Calculations on tolbachite (CuCl2) (space group C2/m, monoclinic) with PBE+D3(BJ) yield a unit-cell parameter a of 6.836 Å, a b-axis lattice constant of 3.316 Å, a lattice constant c of 6.538 Å, a D_calc of 3.456 g/cm^3, a mean nearest-neighbour (NN) spacing of 2.284 Å and an angle between the a and c axes of the conventional cell of 119.3 degrees. Experiment gives CuCl2 (C2/m) a = 6.904, b = 3.3, c = 6.824 Å (298 K, powder X-ray diffraction, on the paper's own axes) and a density of 3.386 g/cm³.
With PBE+D3(BJ), we obtain for an Au_Mg center in CdI2-type MgCl2 (1 in 9) a unit-cell parameter a of 3.656 Å, a lattice constant c of 5.882 Å, a mean dopant-site bond length (CN = 6) of 2.616 Å and a relative change in mean atomic volume of 2.065 %.
With DFT (r2SCAN), we obtain for AgCu2 (space group P-3m1) a unit-cell parameter a of 2.720 Å and a lattice constant c of 6.378 Å.
Calculations on Mn substituting for Si (site 2 of 3) in Ge7Si3 (space group R3m) (11.1% Mn) with DFT (PBE) yield a unit-cell parameter a of 4.015 Å, a lattice constant c of 48.80 Å, a mean dopant-site bond length (CN = 4) of 2.439 Å and a relative change in mean atomic volume of 0.280 %.